First-principles data

Task: estimate the GGA-PBEsol result for Ru₆CoSi₇ in P4/mmm, no. 123.
Answer: bulk modulus 270 GPa

Q: What does GGA-PBEsol give for PdAg4Zn4 in I4/mmm?
A: The density of states within about 0.2 eV of the Fermi level is 0.312 states/eV per atom, the shear modulus (Hill average) is 27.25 GPa, the Young's modulus (Hill average) is 76.09 GPa, the elastic constant C11 is 156.4 GPa, the elastic constant C12 is 93.17 GPa and the elastic constant C13 is 117.9 GPa.

Q: What does r2SCAN+rVV10 give for C10H16N2O8Pd in P1 (at 1 GPa)?
A: The calculated smallest direct gap is 3.035 eV.

Q: What does GFN1-xTB (tight binding) give for SnGe in C2/m, no. 12 (+0.8% biaxial strain in the (001) plane)?
A: The energy relative to the unstrained cell is 1.106 meV/atom and the mean in-plane stress, positive in tension is 0.737 GPa.

Task: estimate the SevenNet-l3i5 (machine-learned potential) result for Mo2AlCo5 in Amm2.
Answer: volume 12.1 Å³ per atom

Task: estimate the HSE result for Nb2TaSiGe5 in C2 (+2.4% biaxial strain in the (001) plane).
Answer: calculated band gap 0.00 eV

Q: What does MS0 give for Sc₅Bi₄Se in Immm, no. 71 (remark: doubtful: it includes the strain energy of another functional's geometry)?
A: The formation energy is -0.94 eV per atom.

Q: What does v2-sregTM give for Sc₅PdGe₄ in P4/mmm, no. 123 (remark: doubtful: the average over energy may be far from the value at the Fermi level itself, and can even change the other way)?
A: The density of states within about 0.2 eV of the Fermi level is 0.767 states/eV per atom.

Task: estimate the r²SCAN result for Ti6ZnSn in P4/mmm (+1.5% biaxial strain in the (001) plane).
Answer: volume 17.2 Å³ per atom

Q: What does GGA-PBEsol give for ZrAgAl in P-62m, no. 189?
A: The bulk modulus is 124 GPa.

Q: What does HSE give for Rb₄KNaLi₂Te₄ in I-42m, no. 121 (on the lattice of Rb4NaAgLi2Te4)?
A: The calculated smallest direct gap is 3.178 eV.

Q: What does GGA-PBEsol give for NiPdIn₂ in Pmm2, no. 25 (-0.5% biaxial strain in the (001) plane)?
A: The volume is 16.0 Å³ per atom.

Task: estimate the PET-OMAD-S+D3(BJ) (machine-learned potential) result for Al8P7As in Fmm2.
Answer: formation energy -0.49 eV per atom

Task: estimate the HSE06+D3(BJ) result for C₆HBr₂N₃O₆ in C2, no. 5 (at 3 GPa).
Answer: lowest optical phonon at the zone centre (negative if imaginary) 48.64 cm⁻¹

Q: What does GGA-PBEsol give for Nb₇Ir in R-3m, no. 166?
A: The density of states within about 0.4 eV of the Fermi level is 0.810 states/eV per atom, the shear modulus (Hill average) is 75.84 GPa, the Young's modulus (Hill average) is 202.7 GPa, the elastic constant C11 is 303.9 GPa, the elastic constant C12 is 152.8 GPa and the elastic constant C13 is 161.8 GPa.

Q: What does GGA-PBEsol give for Zr₆MnAu in Pmmm, no. 47?
A: The calculated band gap is 0.00 eV.

Q: What does MS-PBEl give for Co2CuPtIr2Si6 in Pm (remark: doubtful: the cells may differ in a second way, such as a distortion that only some of them made, so their differences needn't come from the stated change)?
A: The density of states within about 0.4 eV of the Fermi level is 0.355 states/eV per atom.

Task: estimate the r²SCAN result for SnGe₅S₆ in P2/m, no. 10.
Answer: formation energy -0.18 eV per atom

Q: What does evGW@r2SCAN give for MgZnO2 in I-42d (+0.75% biaxial strain in the (001) plane)?
A: The calculated smallest direct gap is 5.044 eV.
As measured, MgZnO2 (alloy, P63mc) has a band gap of 4.5 eV (film).

Q: What does optB88-vdW give for AsAl3N3Sb in Cm (remark: doubtful: it includes the strain energy of another functional's geometry)?
A: The formation energy is -0.87 eV per atom.

Q: What does HSE give for YVO4 in I41/amd (+1% biaxial strain in the (100) plane)?
A: The calculated smallest direct gap is 4.523 eV, the hole mass (harmonic mean over directions) is 4.106 m_e, the energy relative to the unstrained cell is 2.459 meV/atom and the mean in-plane stress, positive in tension is 3.148 GPa.
In the lab, unstrained YVO4 (I41/amd) shows an optical gap of 4.0 eV (absorption edge, approximate).

Q: What does LDA give for beta-SnS?
A: The onset of strong absorption (10 per μm) is 1.263 eV, the reflectance at 589 nm is 56.35 %, the refractive index at 589 nm is 5.319, the extinction coefficient at 589 nm is 2.968, the refractive index at 193 nm is 1.045 and the extinction coefficient at 193 nm is 2.041.
In the lab, SnS (orthorhombic) shows a refractive index of 3.6 (single crystal, infrared, extrapolated to zero wavelength, excluding lattice and free-carrier parts, infrared reflection).

Q: What does rVV10 give for Hf4ZrSSe9 in P3m1?
A: The formation energy is -1.32 eV per atom.

Q: What does EAM (force field) give for Co2Ni7 in P-31m?
A: The shear modulus (Hill average) is 80.37 GPa, the Young's modulus (Hill average) is 209.8 GPa, the elastic constant C11 is 313.0 GPa, the elastic constant C12 is 125.3 GPa, the elastic constant C13 is 100.3 GPa and the elastic constant C33 is 336.5 GPa.